Computed values

In the lab, NbC (B1, Fm-3m) shows a shear modulus of 188 GPa (300 K). In the lab, NbC (Fm-3m) shows a Young's modulus of 580 GPa and a Poisson's ratio of 0.22 (experiment of Brown et al. 1966). We ran r²SCAN on columbium carbide (Amm2, No. 38) and found that its electronic density of states near the Fermi level (within about 0.4 eV) is 0.720 states/eV per atom, its shear modulus (VRH average) is 94.64 GPa, its aggregate Young's modulus Y (VRH) is 255.1 GPa, its polycrystalline Poisson's ratio ν (Hill average) is 0.348, its longitudinal acoustic velocity (polycrystalline average) is 7.348 km s⁻¹ and its polycrystalline transverse sound velocity is 3.549 km s⁻¹.
We ran HSE06 on a neutral C vacancy (site 3 of 4) in Zr7TaC4N4 (Pm) (32-atom cell) and found that its electronic density of states near the Fermi level (within about 0.4 eV) is 0.241 states/eV per atom.
We ran HISS on P substituting for As in La4BiAs2 (P21/m) (1 in 8) and found that its electronic density of states near the Fermi level (within about 0.4 eV) is 0.595 states/eV per atom.
When a neutral O vacancy in Zr4CO (Pnc2) (24-atom cell) is calculated with r2SCAN+D3(BJ), the electronic density of states near the Fermi level (within about 0.4 eV) is 0.722 states/eV per atom.
When neutral interstitial indium (In_i) in intermetallic La2Pd3InSn4 (P-4m2, No. 115) (simulation box of 30 atoms) is calculated with MS-B86bl, the electronic density of states near the Fermi level (within about 0.4 eV) is 0.405 states/eV per atom.
When neutral magnesium on the selenium site (Mg_Se) (6-fold site) in barium magnesium yttrium selenide Ba3MgY3Se8 (R-3m, No. 166) (simulation box of 30 atoms) is calculated with HSE06, the electronic density of states near the Fermi level (within about 0.4 eV) is 0.286 states/eV per atom.
When a silver atom occupying a copper lattice site (Ag_Cu) in intermetallic Ti3Cu2Al (P4/mmm, No. 123) (1/8 substitution) is calculated with PBEsol, the electronic density of states near the Fermi level (within about 0.4 eV) is 1.049 states/eV per atom.
When a platinum atom occupying a silver lattice site (Pt_Ag) in intermetallic Ni3AgCu2Sn2 (P-4m2, No. 115) (1/4 substitution) is calculated with HSE06 (remark: doubtful: it relaxed to a cell whose proportions differ from the given one's by over 8%), the electronic density of states near the Fermi level (within about 0.4 eV) is 0.349 states/eV per atom.
When a neutral oxygen interstitial defect (O_i) in intermetallic Mg14GaSn (P4/mmm, No. 123) (simulation box of 32 atoms) is calculated with HSE06, the electronic density of states near the Fermi level (within about 0.4 eV) is 0.339 states/eV per atom.
We ran r²SCAN on barium on a lattice site (Ba_Nb) in body-centered cubic columbium (6.25% Ba doping) and found that its electronic density of states near the Fermi level (within about 0.4 eV) is 1.254 states/eV per atom.
When intermetallic Zr4Ti4Cu3Ag (Cm, No. 8) is calculated with vdW-DF-C09, the electronic density of states near the Fermi level (within about 0.4 eV) is 0.829 states/eV per atom.
We ran r²SCAN on intermetallic Mg2Au (C2/m, No. 12) and found that its electronic density of states near the Fermi level (within about 0.4 eV) is 0.258 states/eV per atom.
We ran HSE06 on a zinc atom occupying an aluminum lattice site (Zn_Al) (site 2 of 2) in hafnium niobium aluminum carbide Hf4Nb2Al3C3 (C2/c, No. 15) (1/6 substitution) and found that its electronic density of states near the Fermi level (within about 0.4 eV) is 0.283 states/eV per atom.
When intermetallic WPt14Pd (P4/mmm, No. 123) is calculated with r2SCAN+SOC, the electronic density of states near the Fermi level (within about 0.4 eV) is 1.089 states/eV per atom.
When Ba3NbSn2O9 (P-3m1) is calculated with TASK (remark: doubtful: the average over energy may be far from the value at the Fermi level itself, and can even change the other way), the electronic density of states near the Fermi level (within about 0.4 eV) is 0.300 states/eV per atom.
When the hafnium zirconium titanium germanide HfZrTi6Ge4 (Amm2, No. 38) is calculated with PBEsol (remark: doubtful: it relaxed to a cell whose proportions differ from the given one's by over 8%), the electronic density of states near the Fermi level (within about 0.4 eV) is 0.914 states/eV per atom, the highest Γ-point phonon frequency of the simulation cell is 341.7 1/cm and the alloy formation enthalpy from the I4mm parent compounds ZrTi3Ge2 and HfTi3Ge2 is 0.099 meV atom⁻¹.